Calculated properties

According to GW (G₀W₀@r2SCAN), PtSe5SF2 in P1, no. 1 (same cell size and shape as NiSe5SF2) has a theoretical smallest direct gap of 2.362 eV. According to TM, Cd5SSeTe3 in R3m, no. 160 (+4.5% equibiaxial strain in (0001)) has a theoretical smallest direct gap of 0.515 eV. At the B3PW91 level, BiInSi2O7 in C2, no. 5 shows a theoretical smallest direct gap of 5.127 eV and a median energy of the optical transitions of 10.93 eV. At the HLE17 level, TaYN2O in C2/m, no. 12 shows a theoretical smallest direct gap of 0.900 eV. In experiments on TaYN2O (alloy, Pnma), the band gap is 2.1 eV (diffuse reflectance).